Calculated properties

formula  symmetry  case  theory  mean atomic volume [A^3/atom]  measured
hexagonal ErPdPb  P6̄2m  -  DFT (r2SCAN)  22.1  -
Y2MgGe2  P4/mbm  -  DFT (PBEsol)  21.7  -
rhombohedral Dy₅S₄  R3̄m  -  DFT (r2SCAN)  22.5  -
Nb4Au  Fmmm  -  DFT (r2SCAN)  17.8  -
tetragonal bismuth oxyselenide (Bi₂O₂Se)  I4/mmm  -  optB86b-vdW  18.7  volume 18.49 Å³/atom (diffraction)
monoclinic Mg₇In₂  C2/m  -  DFT (r2SCAN)  22.3  -
orthorhombic Rb₂PdSe₂  Immm  -  r2SCAN+rVV10  28.8  -
Ag2InAlTe2Se2  C2  -  r2SCAN+rVV10  28.8  -
monoclinic CaBi₂  C2/m  -  r2SCAN+rVV10  31.9  CaBi2 (Cmcm): volume 30.82 Å³/atom (diffraction)
monoclinic Ta₂N₃  P2₁/m  -  OFR2  9.9  -
monoclinic BiTi₇Si₈O₂₈  C2  -  hybrid DFT (HSE06)  11.3  -
monoclinic YSb₂₄As₇S₄₈  Cm  NM calculation  r2SCAN+D4  24.4  -
triclinic OsSi₄P₄  P1  -  r2SCAN+rVV10  16.8  -
orthorhombic Hg₂ZnTe₂S  Cmc2₁  -  r2SCAN+rVV10  28.9  -
tetragonal Al₂Te₅  I4/m  -  r2SCAN+rVV10  31.8  -
tetragonal La₂ZnSnBi₃  P4̄m2  -  r2SCAN+rVV10  29.9  -
tetragonal DyRh₂P₂  P4/nmm  -  DFT (r2SCAN)  15.8  -
K2GeSe3  P-1  -  r2SCAN+rVV10  30.7  -
rhombohedral TaNb₂Be₉  R3̄m  -  DFT (r2SCAN)  10.4  -
rhombohedral Ag₂TiTeO₆  R3  -  r2SCAN+rVV10  13.0  -
monoclinic Mg₂Cd₂TeSe₃  C2  -  DFT (r2SCAN)  29.1  -
orthorhombic ZrIrCu  Imma  -  DFT (r2SCAN)  15.7  -
cubic Y₁₂Ni₆Pb  Im3̄  -  r2SCAN+rVV10  24.1  -
tetragonal CuGaSiSe₄  I4̄  -  hybrid DFT (HSE06)  23.6  -